Calculated properties

DFT-LDA run on beta-Li₃AsO₄, under uniaxial strain of +2.4% in the [001] direction, other dimensions fixed finished: hole eff. mass (directional harmonic avg.) = 2.946 m_0
r2SCAN meta-GGA run on reidite (ZrSiO4) (I41/a), -1% biaxial strain in the (100) plane finished: hole eff. mass (directional harmonic avg.) = 1.413 m_0
AM05 run on LiBS2 (R3m), at 6 GPa finished: hole eff. mass (directional harmonic avg.) = 0.788 m_0
r2SCAN meta-GGA run on BaZnOSe (No. 6) finished: hole eff. mass (directional harmonic avg.) = 0.660 m_0
DFT (PBEsol) run on ordered Sn₀.₂₅Si₀.₇₅O₂ (No. 5), under 5 GPa finished: hole eff. mass (directional harmonic avg.) = 2.401 m_0
DFT (PBE) run on ordered YTa₀.₅Nb₀.₅O₄ (No. 5), +2% biaxial (001) strain at constant perpendicular cell length finished: hole eff. mass (directional harmonic avg.) = 1.857 m_0
DFT (PBEsol) run on GdScO3 (Pnma), +0.8% uniaxial strain along [010] finished: hole eff. mass (directional harmonic avg.) = 1.049 m_0, maximum local spin moment = 6.782 μ_B, strain energy = 0.350 meV per atom, uniaxial stress σ (positive in tension) = 1.388 GPa
r2SCAN meta-GGA run on MoAsF (No. 160), under uniaxial strain of +2.25% in the [11̄00] direction, other dimensions fixed (remark: doubtful) finished: hole eff. mass (directional harmonic avg.) = 1.572 m_0
DFT (PBE) run on orthorhombic CsPbBr3 (Pnma) finished: hole eff. mass (directional harmonic avg.) = 1.587 m_0; vs experiment: hole mass 0.26 m_e (angle-resolved photoelectron spectroscopy)
DFT (PBEsol) run on GeSi₂N₄ (No. 9) (remark: doubtful) finished: hole eff. mass (directional harmonic avg.) = 1.374 m_0
DFT (PBE) run on ordered In₀.₄Ga₀.₄Al₀.₂N (No. 44), under biaxial strain of +2% in the (001) plane finished: hole eff. mass (directional harmonic avg.) = 0.280 m_0
DFT (PBEsol) run on ordered Mg₀.₄Zn₀.₆O (No. 160), under 1.5 GPa finished: hole eff. mass (directional harmonic avg.) = 0.800 m_0
WC run on RbBr (Fm-3m), on the lattice of KBr finished: hole eff. mass (directional harmonic avg.) = 1.126 m_0
GLLB-SC run on h-BN (No. 194), under uniaxial strain of +3% in the [0001] direction (remark: doubtful) finished: hole eff. mass (directional harmonic avg.) = 1.016 m_0
DFT (PBEsol) run on zinc indium gallium oxide (Zn₃InGaO₆) (No. 160), under biaxial strain of +3.6% in the (0001) plane (remark: doubtful: the differences between the cells may be largely numerical noise or rounding) finished: hole eff. mass (directional harmonic avg.) = 0.960 m_0
DFT (PBEsol) run on KYZr2O6 (Amm2) finished: hole eff. mass (directional harmonic avg.) = 1.633 m_0
rev-vdW-DF2 run on HfSi5N8 (I-4) (remark: doubtful) finished: hole eff. mass (directional harmonic avg.) = 2.093 m_0
DFT (PBEsol) run on Sr2TiSnO6 (I4/m), -4.5% biaxial strain in the (100) plane, other dimensions held (remark: doubtful) finished: hole eff. mass (directional harmonic avg.) = 1.650 m_0
DFT (PBEsol) run on K2AgBi (Cmcm), -1.5% uniaxial strain along [100] finished: hole eff. mass (directional harmonic avg.) = 1.261 m_0
DFT (PBEsol) run on Al₂GeSiO₇ (No. 8) (remark: doubtful) finished: hole eff. mass (directional harmonic avg.) = 1.862 m_0
DFT (PBE) run on alpha-NaAlO2 (R-3m), +1% uniaxial strain along [1-100], other dimensions held (remark: doubtful) finished: hole eff. mass (directional harmonic avg.) = 2.327 m_0
DFT (PBE) run on InGa3Al2P6 (Cm), +0.8% biaxial strain in the (100) plane finished: hole eff. mass (directional harmonic avg.) = 0.240 m_0, strain energy = 1.388 meV per atom, average in-plane stress (tensile positive) = 1.322 GPa
WC run on rhombohedral BaTiO₃ (No. 160) finished: hole eff. mass (directional harmonic avg.) = 1.558 m_0
DFT (PBEsol) run on ordered Cd₀.₅Zn₀.₅S (No. 115), under uniaxial strain of +1% in the [110] direction finished: hole eff. mass (directional harmonic avg.) = 0.328 m_0, strain energy = 0.232 meV per atom, uniaxial stress σ (positive in tension) = 0.345 GPa
r2SCAN+rVV10 run on ordered W₀.₅Mo₀.₅SSe (No. 8) finished: hole eff. mass (directional harmonic avg.) = 0.779 m_0
DFT (PBEsol) run on ordered Ge₀.₁Si₀.₉ (No. 160), under biaxial strain of +1.5% in the (0001) plane finished: hole eff. mass (directional harmonic avg.) = 0.209 m_0
PBEsol+D3 run on zinc-blende SiC, under biaxial strain of +1% in the (001) plane finished: hole eff. mass (directional harmonic avg.) = 0.541 m_0, strain energy = 2.784 meV per atom, average in-plane stress (tensile positive) = 4.199 GPa; vs experiment: unstrained SiC (3C, F-43m): hole mass 0.45 m_e
SCAN run on ordered Sn₀.₅Ge₀.₅S (No. 11), at the lattice parameters of SnGeSe₂ finished: hole eff. mass (directional harmonic avg.) = 0.508 m_0
rev-vdW-DF2 run on CdGe₂I₆ (No. 164), under biaxial strain of +3% in the (0001) plane (remark: doubtful) finished: hole eff. mass (directional harmonic avg.) = 0.788 m_0
DFT-LDA run on MoSSe (No. 156), +1.5% biaxial (0001) strain at constant perpendicular cell length finished: hole eff. mass (directional harmonic avg.) = 0.725 m_0
DFT (PBE) run on TeSnO4 (Cmmm) finished: hole eff. mass (directional harmonic avg.) = 0.614 m_0
PBE+D3(BJ) run on hafnium zirconium sulfide (Hf₂ZrS₆) (No. 164), +1.5% [112̄0]/[11̄00] shear strain finished: hole eff. mass (directional harmonic avg.) = 0.634 m_0, strain energy = 0.886 meV per atom, shearing stress = 0.875 GPa